Computed values

MnFe5 (P2/m), +0.5% biaxial strain in the (010) plane
functional: PET-OMat-S (machine-learned potential)
E_strained − E_unstrained: 0.534 meV per atom
mean in-plane stress (negative in compression): 1.507 GPa

BiNbSe4, ultrathin sheet, uniaxial ΔL/L_0 = -1.5% along the in-plane direction orthogonal to a shortest lattice vector
functional: DFT (LDA)
work function Φ: 5.75 eV

KBiHf2O6 (I-42m)
functional: DFT-r2SCAN
E_f: -2.83 eV atom⁻¹

Ba2ZrHfO6 (Fm-3m)
functional: PBE+rVV10L
calculated energy band gap: 3.38 eV

SrLa2HfO6 (P2_1/c)
functional: DFT (LDA)
calculated energy band gap: 4.40 eV

Hf2ZrSe6, ultrathin sheet
functional: PBE0@PBE
E_vac − E_VBM: 6.24 eV

AgAs2 (I4/mcm)
functional: MACE-MPA-0 (machine-learned potential)
energy relative to the Pnnm phase: 140.0 meV per atom

Pd5CoSi2Ge (Amm2), [100] axis strained uniaxially by -3%
functional: DFT-PBEsol
density of states within about 0.2 eV of the Fermi energy: 0.458 states/eV per atom
E_strained − E_unstrained: 2.447 meV per atom
uniaxial stress σ (positive in tension): -1.679 GPa

ScInAlN3 (I4mm)
functional: DFT-PBEsol
remark: doubtful
reciprocal of the direction-averaged inverse hole effective mass: 0.589 m0

half-Heusler TiCoAs (F-43m), +3% shear strain between [001] and [110]
functional: GW (G0W0 from PBE)
calculated energy band gap: 1.62 eV

TiO2 (titania) (Pnma)
functional: PET-OMAD-S (machine-learned potential)
Hill shear modulus: 25.47 GPa
polycrystalline Young's modulus (Hill): 61.02 GPa
VRH Poisson's ratio: 0.198
polycrystalline longitudinal sound velocity: 5.024 km/s
transverse wave speed c_T in a polycrystalline solid: 3.083 km/s
θ_D from the mean sound velocity: 398.0 K
expt.: TiO2 (P42/mnm): Young's modulus = 273 GPa (density 4200 kg/m3, read from graph), Poisson's ratio = 0.276 (Hill average of measured elastic constants), longitudinal speed of sound = 9.26 km/s (Voigt-Reuss-Hill average of measured elastic constants), Debye temperature = 781 K (from elastic constants, from Voigt-Reuss-Hill speeds of measured elastic constants); TiO2 (phase not stated): transverse speed of sound = 5.13 km/s (298 K); TiO2 (rutile, P42/mnm): shear modulus = 112.4 GPa (ultrasonic)

ordered GaTe0.25Se0.75 (P3m1)
functional: DFT-PBE
calculated energy band gap: 0.43 eV

LiCaP (P-62m), +1% equibiaxial strain in (0001)
functional: PET-OMAD-S+D3(BJ) (machine-learned potential)
E_strained − E_unstrained: 1.152 meV per atom
mean in-plane stress (negative in compression): 1.027 GPa

HfVTe4, ultrathin sheet
functional: PW91
net magnetization: 0.24 Bohr magnetons per atom

double perovskite ScBa2TaO6 (Fm-3m), P4/mmm-type order, 100% pairs of dissimilar atoms
functional: DFT-HSE06
calculated energy band gap: 4.63 eV
expt.: ScBa2TaO6 (Fm-3m): band gap = 4.66 eV (powder, diffuse reflectance)

4H-Ge (P63/mmc), -1.5% biaxial strain in the (10-10) plane
functional: Tersoff (force field)
remark: without LO-TO splitting
ω_max(Γ): 343 1/cm
expt.: unstrained Ge (diamond type, Fd-3m): highest zone-centre phonon = 301 cm⁻¹ (Raman scattering)

ordered In0.25Ga0.25Al0.5Sb (R3m)
functional: DFT-PBEsol
remark: doubtful: the gap is so narrow that the bands may be crossed or inverted
calculated E_g^dir: 0.074 eV

ZnSnCSe (I2_12_12_1), under uniaxial strain of +1.5% in the [010] direction, other dimensions fixed
functional: PBE+D3
remark: doubtful: the gap is so narrow that the bands may be crossed or inverted
calculated E_g^dir: 0.153 eV

MnCl2 (manganese chloride) (C2/m), -2% equibiaxial strain in (001)
functional: DFT (LDA)
maximum local spin moment: 4.672 Bohr magnetons
E_strained − E_unstrained: 4.446 meV per atom
mean in-plane stress (negative in compression): -1.775 GPa

BaCd2P2 (P-3m1), at 6 GPa
functional: HSE06@PBE
calculated E_g^dir: 1.868 eV
expt.: BaCd2P2 (P-3m1) at ambient pressure: band gap = 1.46 eV (powder, photoluminescence)

FePTe3 (R-3)
functional: rev-vdW-DF2
crystal density: 6.699 g/cm³
mean nearest-neighbour distance: 2.475 Å
lattice parameter a: 6.826 Å
lattice constant c: 17.31 Å
⟨d_NN⟩ (Fe site, 6-fold coordination): 2.562 Å

GaAlN2 (P3m1)
functional: DFT-PBEsol
lattice parameter a: 3.147 Å
lattice constant c: 15.28 Å
crystal density: 4.743 g/cm³
mean nearest-neighbour distance: 1.910 Å
shortest bond length from N to its first coordination sphere: 1.898 Å
d_max from N to its first coordination shell: 1.962 Å

Pb5ZnS4Se2 (C2/m)
functional: SevenNet-l3i5 (machine-learned potential)
remark: without LO-TO splitting
ω_max(Γ): 254 1/cm

Hg4Se3S (P-43m), on the lattice of Cd4Se3S
functional: PBEsol0
calculated energy band gap: 0.56 eV

Mg2PCl (P3m1)
functional: GW (G0W0 from PBE)
calculated energy band gap: 2.86 eV

Nb2MnSi6 (C222)
functional: DFT-PBEsol
average volume per atom: 13.6 Å³ per atom

calcite-type strontium carbonate, [1-100] axis strained uniaxially by -1.5%
functional: DFT-PBEsol
remark: doubtful
reciprocal of the direction-averaged inverse hole effective mass: 2.413 m0

Ir2AgCuAl12 (P3m1), pressurized to 5 GPa
functional: DFT-PBEsol
calculated energy band gap: 0.00 eV

SrBiSbO6 (P312)
functional: PBE+D3
remark: doubtful
reciprocal of the direction-averaged inverse hole effective mass: 4.019 m0

CdMnTe2 (Cm), +0.75% equibiaxial strain in (001)
functional: mBJ
maximum local spin moment: 4.327 Bohr magnetons

Al3PAs2 (Imm2)
functional: B3LYP
calculated E_g^dir: 3.101 eV

ordered Ta0.5Nb0.5C (R-3m)
functional: DFT-r2SCAN
calculated energy band gap: 0.00 eV